Simulation summary

1. D022 TiAl3: GGA-PBEsol mean atomic volume 15.6 Å³ per atom
2. α-SnO (P4/nmm), biaxially strained by -3.6% in the (001) plane: PBE+D3(BJ) mean atomic volume 16.6 Å³ per atom [experiment: unstrained SnO (P4/nmm): volume = 17.46 Å³/atom (diffraction)]
3. intermetallic CoAuCuIn (F-43m), biaxially strained by -3.6% in the (110) plane: PET-OMat-S (machine-learned potential) mean atomic volume 14.6 Å³ per atom
4. intermetallic Ru3Ir2Co (C2/m), biaxially strained by +0.5% in the (100) plane: GGA-PBEsol mean atomic volume 13.2 Å³ per atom
5. Yb (Fm-3m): GGA-PBE mean atomic volume 34.6 Å³ per atom [experiment: volume = 41.28 Å³/atom (diffraction)]
6. NiO (R-3m): rigid-ion Morse (force field) mean atomic volume 9.2 Å³ per atom [experiment: NiO (Fm-3m): volume = 9.12 Å³/atom (diffraction)]
7. silver gallium antimonide Ag6GaSb (Pmm2), uniaxial strain ε = -0.75% along [100]: SevenNet-l3i5 (machine-learned potential) mean atomic volume 18.9 Å³ per atom
8. ordered Ba0.5Ca0.5CdO2 (P4/mmm): GGA-PBE mean atomic volume 16.7 Å³ per atom
9. ordered Mg0.5Cd0.5S (R3m): r2SCAN+rVV10 mean atomic volume 23.7 Å³ per atom
10. rock-salt GaAs: GGA-PBEsol mean atomic volume 18.7 Å³ per atom [experiment: GaAs (F-43m): volume = 22.59 Å³/atom (diffraction)]
11. Ga6PNAs3Sb (Cm), biaxially strained by -0.5% in the (010) plane: MACE-MPA-0 (machine-learned potential) mean atomic volume 21.7 Å³ per atom
12. bismuth tantalum oxide BiTaO4 (I41/amd), uniaxial strain ε = -3% along [001]: PET-OMAD-S+D3(BJ) (machine-learned potential) mean atomic volume 15.2 Å³ per atom [experiment: unstrained BiTaO4 (Pnna): volume = 13.72 Å³/atom (diffraction)]
13. Sc3Al2N5 (I4/mmm): PET-MAD-S 1.6 (machine-learned potential) mean atomic volume 10.2 Å³ per atom
14. barium molybdenum sulfide BaMoS4 (I41/a), uniaxial strain ε = -2% along [001]: r²SCAN mean atomic volume 28.4 Å³ per atom
15. Na2AuInP2 (P-4m2): PW91 mean atomic volume 21.7 Å³ per atom
16. Ga2PN (P-4m2): MACE-MPA-0 (machine-learned potential) mean atomic volume 16.1 Å³ per atom
17. Zn2SnGeN4 (Pc): r2SCAN+D3(BJ) mean atomic volume 12.2 Å³ per atom
18. Ca4PdO6 (R-3c): GGA-PBE mean atomic volume 13.0 Å³ per atom
19. cesium tin fluoride CsSnF3 (Pm-3m): CHGNet 0.3.0 (machine-learned potential) mean atomic volume 21.6 Å³ per atom [experiment: CsSnF3 (P21/c): volume = 22.72 Å³/atom (296 K, diffraction)]
20. magnesium titanium oxide MgTi2O4 (Fd-3m): GGA-PBEsol mean atomic volume 10.7 Å³ per atom
21. ordered Al0.75In0.25P (P-43m): GFN1-xTB (tight binding) mean atomic volume 22.6 Å³ per atom
22. gallium telluride Ga2Te3 (Cc): LDA mean atomic volume 29.9 Å³ per atom
23. yttrium aluminum nitride Y2Al3N5 (Immm): PET-MAD-S 1.6 (machine-learned potential) mean atomic volume 11.1 Å³ per atom
24. SiO2 (I-4), biaxially strained by +0.75% in the (110) plane: PET-OMAD-S (machine-learned potential) mean atomic volume 16.5 Å³ per atom [experiment: unstrained SiO2 (P3221): volume = 12.55 Å³/atom (diffraction)]